compound	space group	case	method	remark	average volume per atom [Å³ per atom]	lab value
triclinic InGa<sub>2</sub>BP<sub>4</sub>	#1	-	DFT (r2SCAN)	-	19.3	-
Sr2Al2O5	Immm	-	MACE-MPA-0 (machine-learned potential)	-	20.3	-
orthorhombic TiMo<sub>6</sub>	#69	-	EAM (force field)	-	15.9	-
hexagonal MnCo<sub>3</sub>	#194	+2% (0001) biaxial strain	MEAM (force field)	-	11.4	-
CoZnCsH₆	P312, no. 149	P = 3 GPa	DFT (r2SCAN)	-	11.4	-
tetragonal PbMoF<sub>6</sub>	#87	-	PET-OMat-S (machine-learned potential)	-	21.7	-
monoclinic Fe<sub>2</sub>Pd<sub>2</sub>Ni<sub>5</sub>	#12	-	DFT-PBEsol	-	11.6	-
monoclinic AgGaSe<sub>2</sub>O<sub>8</sub>	#12	uniaxial [001] strain of +1.2%	DFT (r2SCAN)	-	13.4	-
tetragonal RbCuMnTe<sub>2</sub>	#119	uniaxial [001] strain of -2.4%	hybrid DFT (HSE06)	-	29.6	-
monoclinic PbTi<sub>3</sub>O<sub>7</sub>	#11	uniaxial [010] strain of +3%	DFT-PBEsol	-	12.1	-
orthorhombic CoCuO<sub>4</sub>	#65	-	MACE-MPA-0 (machine-learned potential)	-	9.5	-
ZrW2AlC4	C2/m	-	BLYP	-	11.3	-
In3Ga3NP4As	P1	+1.5% biaxial strain in the (010) plane	DFT-PBEsol	-	21.6	-
monoclinic AlVCl<sub>4</sub>I<sub>2</sub>	#12	-	r2SCAN+rVV10	-	28.9	-
Sr12Si3GeO4	Pm	+1.5% uniaxial strain along [001]	DFT (r2SCAN)	-	26.0	-
Ba7Sb3N2	I4/mmm	at 1.5 GPa	SG4	-	32.6	-
tetragonal Nb<sub>2</sub>RuPt<sub>3</sub>Si<sub>4</sub>	#115	under 15 GPa	MS-PBEl	-	14.4	-
BaLiPt	P4/nmm	-	BLYP	-	26.0	-
AgCuIn	I4/mmm	-	DFT (r2SCAN)	-	18.0	-
orthorhombic RuIrCo	#25	-	TPSS	doubtful	12.9	-
triclinic strontium magnesium molybdate	#2	-	AM05	-	12.3	volume 12.29 Å³/atom (diffraction)
BaMnWO6	P312	-	DFT-PBEsol	-	14.2	-
monoclinic Mg<sub>2</sub>ZrSnN<sub>4</sub>	#10	-	PET-OMat-S (machine-learned potential)	-	11.6	-
tetragonal Sr<sub>2</sub>Au<sub>4</sub>AgSn<sub>3</sub>	#115	-	hybrid DFT (HSE06)	-	24.7	-
trigonal Cs<sub>2</sub>LiRhF<sub>6</sub>	#164	uniaxial [11-20] strain of +1%	PET-MAD-S 1.6 (machine-learned potential)	-	17.3	-
Ti3Co2PtSi3	Cm	+2% uniaxial strain along [001]	DFT (r2SCAN)	-	14.9	-
orthorhombic mercuric fluoride	#62	-	DFT (r2SCAN)	-	13.1	HgF2 (Fm-3m): volume 14.17 Å³/atom (diffraction)
triclinic ordered AgAl<sub>0.5</sub>Ga<sub>0.5</sub>S<sub>0.5</sub>Te<sub>1.5</sub>	#1	-	hybrid DFT (HSE06)	-	28.2	-
tetragonal strontium stannate	#140	-	DFT (LDA)	-	13.0	SrSnO3 (Pnma): volume 13.13 Å³/atom (diffraction)
cubic CrAu<sub>3</sub>	#221	spin-parallel state	MS0	-	16.4	-
trigonal Nb<sub>2</sub>Co<sub>8</sub>NiGa	#156	-	DFT-PBEsol	-	11.6	-
6H-zinc sulfide	#186	+1% (10-10) biaxial strain	vdW-DF	-	21.9	unstrained ZnS (10-layer polytype, P63mc): volume 19.76 Å³/atom (diffraction)